zirconium tin sulfide (ZrSn2S6), P(S) defect (next to 1 Sn and 2 Zr) in a sheet, 8.33% P-doped by HSE03 -> theoretical maximum bandgap in the neighbourhood of the Fermi energy 1.028 eV, theoretical electronic gap between occupied and empty levels 1.028 eV, total spin moment per cell 1 Bohr magnetons, maximum site-projected spin moment 0.305 Bohr magnetons
indium gallium nitride (In2GaN3) [P3m1], neutral In(Ga) defect (site 2 of 2), 36 atoms per supercell by DFT-HSE06 -> theoretical maximum bandgap in the neighbourhood of the Fermi energy 1.026 eV, theoretical electronic gap between occupied and empty levels 1.026 eV
ZnHgSeTe [Pmm2], neutral V(Se) defect, 32-atom supercell at +0.5% (100) epitaxial strain, {100} in tetragonal indexing by DFT-PBE -> theoretical maximum bandgap in the neighbourhood of the Fermi energy 0.477 eV, theoretical electronic gap between occupied and empty levels 0.477 eV
scandium gallium aluminum oxide (Sc2GaAlO6) [Cm], neutral V(O) defect (next to 2 Al and 1 Sc), 30 atoms per supercell by r2SCANh -> theoretical maximum bandgap in the neighbourhood of the Fermi energy 2.355 eV, theoretical electronic gap between occupied and empty levels 2.171 eV
chalcopyrite AgGaS2, neutral Ag(Ga) defect, 32 atoms per supercell by DFT-r2SCAN (remark: doubtful: the moment doesn't fit the electron count, so bands are partly filled on this k-mesh) -> theoretical maximum bandgap in the neighbourhood of the Fermi energy 1.363 eV, theoretical electronic gap between occupied and empty levels 0.000 eV; vs experiment: undoped AgGaS2 (I-42d): band gap 2.76 eV (298 K)
GeO2 [P4_32_12] by HSE06@PBE -> theoretical maximum bandgap in the neighbourhood of the Fermi energy 4.911 eV, theoretical electronic gap between occupied and empty levels 4.911 eV; vs experiment: GeO2 (rutile, P42/mnm): band gap 4.6 eV
indium gallium aluminum arsenide (InGaAlAs3) [Pmm2], neutral Ga(In) defect (site 2 of 2), 24 atoms per supercell by HSEsol -> theoretical maximum bandgap in the neighbourhood of the Fermi energy 1.364 eV, theoretical electronic gap between occupied and empty levels 1.364 eV
rutile-type SiO2, neutral V(O) defect, 24 atoms per supercell by DFT-PBE -> theoretical maximum bandgap in the neighbourhood of the Fermi energy 3.651 eV, theoretical electronic gap between occupied and empty levels 3.651 eV; vs experiment: undoped SiO2 (P42/mnm): optical gap 8.75 eV (single crystal, 290 K, optical absorption threshold)
2H-MoS2 [P63/mmc] by optB88-vdW -> theoretical maximum bandgap in the neighbourhood of the Fermi energy 0.900 eV, theoretical electronic gap between occupied and empty levels 0.900 eV
β-Si3N4 [P63/m], C substituting for N (site 2 of 2), 12.5% C by WC -> theoretical maximum bandgap in the neighbourhood of the Fermi energy 2.642 eV, theoretical electronic gap between occupied and empty levels 0.050 eV; vs experiment: undoped Si3N4 (amorphous): band gap 5.0 eV (298 K)
gallium nitride (GaN) [R-3m], neutral Li(i) defect, 28 atoms per supercell by DFT-PBEsol -> theoretical maximum bandgap in the neighbourhood of the Fermi energy 0.631 eV, theoretical electronic gap between occupied and empty levels 0.000 eV; vs experiment: undoped GaN (wurtzite, P63mc): band gap 3.4 eV (optical)
ordered Sc0.5Al0.5N [R-3m], Hg(Al) defect, on 1 of 8 sublattice sites by DFT-HSE06 -> theoretical maximum bandgap in the neighbourhood of the Fermi energy 0.669 eV, theoretical electronic gap between occupied and empty levels 0.000 eV, total spin moment per cell 1 Bohr magnetons, maximum site-projected spin moment 0.121 Bohr magnetons
SbSeBr [Pnma], I(Br) defect, on 1 of 8 sublattice sites by DFT-PBEsol -> theoretical maximum bandgap in the neighbourhood of the Fermi energy 1.198 eV, theoretical electronic gap between occupied and empty levels 1.198 eV; vs experiment: undoped SbSeBr (Pnma): band gap 1.92 eV (single crystal, photoconductivity spectrum)
tantalum oxide (Ta2O5) [Cmmm], +1.5% biaxial strain in the (001) plane by HSE06@PBE -> theoretical maximum bandgap in the neighbourhood of the Fermi energy 3.932 eV, theoretical electronic gap between occupied and empty levels 3.932 eV; vs experiment: unstrained Ta2O5 (phase not stated): band gap 4.1 eV (approximate value)
LaRhO3 [Pnma] by DFT-HSE06 -> theoretical maximum bandgap in the neighbourhood of the Fermi energy 2.152 eV, theoretical electronic gap between occupied and empty levels 2.152 eV; vs experiment: band gap 1.35 eV
Pd3P2S8 [P-3m1], As substituting for P, 1 in 4 by r2SCAN+D3(BJ) -> theoretical maximum bandgap in the neighbourhood of the Fermi energy 1.647 eV, theoretical electronic gap between occupied and empty levels 1.647 eV; vs experiment: undoped Pd3P2S8 (P-3m1): band gap 2.12 eV
LuYO2F2 [R3m], S(F) defect (next to 3 F, 1 Lu, 3 O and 3 Y), on 1 of 8 sublattice sites by DFT-PBEsol -> theoretical maximum bandgap in the neighbourhood of the Fermi energy 4.508 eV, theoretical electronic gap between occupied and empty levels 0.000 eV
PbBi2TiO6 [R3], neutral Bi vacancy (site 2 of 2), 30-atom cell by DFT-PBEsol -> theoretical maximum bandgap in the neighbourhood of the Fermi energy 1.217 eV, theoretical electronic gap between occupied and empty levels 0.000 eV
ordered Si2.5Ge0.5N4 [Pm], neutral V(Si) defect (site 1 of 5), 28 atoms per supercell by DFT-PBE (remark: doubtful: the moment doesn't fit the electron count, so bands are partly filled on this k-mesh) -> theoretical maximum bandgap in the neighbourhood of the Fermi energy 3.072 eV, theoretical electronic gap between occupied and empty levels 0.000 eV
monoclinic HfO2 [P2_1/c] by HSE06@PBE -> theoretical maximum bandgap in the neighbourhood of the Fermi energy 5.862 eV, theoretical electronic gap between occupied and empty levels 5.862 eV; vs experiment: band gap 6.0 eV (monoclinic, approximate)
Sn3Ge2SiN8 [Pm], Bi(Sn) defect (site 3 of 3), on 1 of 9 sublattice sites by DFT-r2SCAN -> theoretical maximum bandgap in the neighbourhood of the Fermi energy 0.319 eV, theoretical electronic gap between occupied and empty levels 0.151 eV
Sn4Ge2HfSiO16 [Fmmm], neutral V(Sn) defect (site 2 of 2), 24 atoms per supercell by DFT-r2SCAN -> theoretical maximum bandgap in the neighbourhood of the Fermi energy 1.607 eV, theoretical electronic gap between occupied and empty levels 0.000 eV
CuPt-ordered GaP0.5As0.5 by DFT-PBE -> theoretical maximum bandgap in the neighbourhood of the Fermi energy 1.064 eV, theoretical electronic gap between occupied and empty levels 1.064 eV; vs experiment: GaP0.5As0.5 (alloy, F-43m): band gap 2.05 eV
Mg2CdZnO4 [P3m1], neutral Cd vacancy, 32-atom cell by DFT-HSE06 -> theoretical maximum bandgap in the neighbourhood of the Fermi energy 1.551 eV, theoretical electronic gap between occupied and empty levels 0.566 eV, total spin moment per cell 2 Bohr magnetons, maximum site-projected spin moment 0.523 Bohr magnetons